First-principles data

- CsKRb2Mg4Sb4 (I4mm): vdW-DF3-opt1 electron effective mass 0.28 m_e
- 2H-Si, biaxially strained by +0.75% in the (0001) plane: r²SCAN volume 20 Å³ per atom [measured: unstrained Si (Fd-3m): volume 20.02 Å³/atom (298 K, diffraction)]
- PbLaKSeTe2 (Cmcm), in the PbLaAgSeTe2 lattice: r²SCAN calculated minimum direct energy gap 1.304 eV
- In6As2SeS3 (C2): r²SCAN polycrystalline shear wave velocity 2.288 km s⁻¹, Debye temperature derived from elastic moduli 267.6 K
- Ca3Hg2Ga (P4/mmm): PBEsol electronic density of states near the Fermi level (within about 0.2 eV) 0.507 states/eV per atom
- In3Al2As2Sb3 (Imm2): PET-OMAD-S+D3(BJ) (machine-learned potential) orientation-averaged phonon thermal conductivity at 300 K 6.811 W/mK, Tr(κL)/3 at 300 K with zero isotopic mass variance 6.835 W/mK
- CdVO3 (Cmcm): LDA max. atomic spin moment ms 0.913 Bohr magnetons
- WNbSi2 (P4mm): PBEsol (remark: without LO-TO splitting) ω_max(Γ) 365 cm⁻¹